Calculated properties

We ran r²SCAN+U on Li3Ni5O10 (C2/m, #12) (remark: the magnetic order is undecided) and found that its net spin moment is 0.06 μ_B/atom.

When Cs2BiCl5 (Cmcm) is calculated with r²SCAN+rVV10, the cell volume per atom is 37.3 Å^3/atom.

We ran r²SCAN+U on Fr2NiPdF6 (P4/mmm, #123) and found that its saturation magnetization is 0.00 T and its magnetic energy difference ΔE = E_other − EFM (lowest-energy other order) is -153 meV per magnetic atom.

We ran r²SCAN+U+rVV10 on FeMoCl6 (P2, #3) and found that its calculated Eg^dir is 1.35 eV.

We ran r²SCAN+rVV10 on ordered Cs1.25Rb0.75CaCl4 (P4mm, #99) and found that its net spin moment is 0.00 μ_B/atom.

We ran r²SCAN+rVV10 on Gd2MnC2Br (Amm2) and found that its cell volume per atom is 18.2 Å^3/atom.

When zinc hydroxide (P2_1, #4) is calculated with r²SCAN+rVV10, the decomposition energy (negative if stable) is 29 meV/atom.

When Cs3NbSn5 (Cmcm, #63) is calculated with r2SCAN, the cell volume per atom is 41.5 Å^3/atom.

We ran r2SCAN on KTlI2 (R-3m) and found that its cell volume per atom is 44.4 Å^3/atom.

We ran r²SCAN+U+rVV10 on MgCoWCl7 (C2/m, #12) and found that its density is 3.77 g cm⁻³ and its decomposition energy (negative if stable) is 18 meV/atom.

We ran the learned potential PET-MAD, at its own relaxed structure and not DFT's on Tl2HgO2 (C2/m, #12) and found that its volume of the structure optimised with an ML potential alone is 22.48 Å^3/atom, its MLIP formation energy of the MLIP-relaxed structure is -0.659 eV atom⁻¹ and its E_hull (ML potential only, no DFT relaxation) is -39 meV/atom.

When LiSc5S8 (C2/m) is calculated with r2SCAN, the cell volume per atom is 20.2 Å^3/atom.

When LaRhSi (P4/nmm) is calculated with r2SCAN, the cell volume per atom is 22.1 Å^3/atom.

We ran r2SCAN on lithium metatitanate (P3_112, #151) and found that its density is 3.58 g cm⁻³, its decomposition energy (negative if stable) is 13 meV/atom and its energy of cohesion is 5.58 eV atom⁻¹. As measured, Li2TiO3 (β, C2/c) has a density of 3.411 g/cm³ (ceramic, biphasic sample, nominal 90 mol% Li2TiO3 in Li4SiO4, XRD Rietveld refinement).

When LiDyPb (F-43m, #216) is calculated with r2SCAN, the cell volume per atom is 24.0 Å^3/atom.

We ran HSE06+D3 on NaBiS2 (Fdd2) and found that its formation enthalpy is -0.86 eV atom⁻¹.

When KCrVF6 (F-43m, #216) is calculated with PBE, the net spin moment is 0.00 μ_B/atom.

When KSbB2O6 (Cc, #9) is calculated with r2SCAN, the density is 3.75 g cm⁻³, the decomposition energy (negative if stable) is -14 meV/atom and the energy of cohesion is 5.50 eV atom⁻¹.

We ran r²SCAN+rVV10 on Rb2PoI6 (I4/m, #87) and found that its net spin moment is 0.00 μ_B/atom.

We ran r2SCAN on GdNi3Al2 (P6/mmm, #191) and found that its bulk elastic modulus is 133 GPa.

We ran PBE on TbNiGa2 (Cmcm, #63) and found that its density is 8.43 g cm⁻³, its decomposition energy (negative if stable) is -32 meV/atom and its N(EF) is 0.43 per eV per atom.

When CaZn2Bi2 (P-3m1) is calculated with r²SCAN+rVV10, the net spin moment is 0.00 μ_B/atom.

We ran r2SCAN on Cr2S3 (C2/m) and found that its density is 3.77 g cm⁻³ and its energy of cohesion is 4.17 eV atom⁻¹. Experiment gives Cr2S3 (phase not stated) a density of 3.77 g/cm³ (292 K) and a cohesive energy of 4.05 eV per atom (heats of formation).

When Rb2AgScCl6 (Fm-3m, #225) is calculated with r²SCAN+rVV10, the cell volume per atom is 27.1 Å^3/atom.

We ran r2SCAN on Hf2Ti3S2 (C2/c, #15) and found that its cell volume per atom is 16.4 Å^3/atom.

We ran r2SCAN on U2As (Pnma) and found that its density is 14.43 g cm⁻³, its decomposition energy (negative if stable) is 299 meV/atom, its energy of cohesion is 5.10 eV atom⁻¹ and its N(EF) is 1.26 per eV per atom.

We ran HSEsol on KTP-type potassium germanyl phosphate and found that its cell volume per atom is 12.3 Å^3/atom. As measured, it has a volume of 12.42 Å³/atom (diffraction).

We ran r2SCAN on LiMg2In (Cmcm, #63) and found that its cell volume per atom is 20.8 Å^3/atom.

We ran r2SCAN on TiFeH (Pmma) (no spin) and found that its formation enthalpy is -0.18 eV atom⁻¹.

When LiFe4Al8 (I4/mmm, #139) is calculated with r2SCAN, the density is 3.98 g cm⁻³, the energy of cohesion is 4.00 eV atom⁻¹ and the N(EF) is 0.445 per eV per atom.

We ran r²SCAN+rVV10 on RbRuO4 (I4_1/a, #88) and found that its formation enthalpy is -1.23 eV atom⁻¹.

When Sc3Pd2Pt4Ga3 (P-3m1, #164) (spin-unpolarized) is calculated with PBE, the density is 11.27 g cm⁻³, the energy of cohesion is 5.09 eV atom⁻¹ and the N(EF) is 0.48 per eV per atom.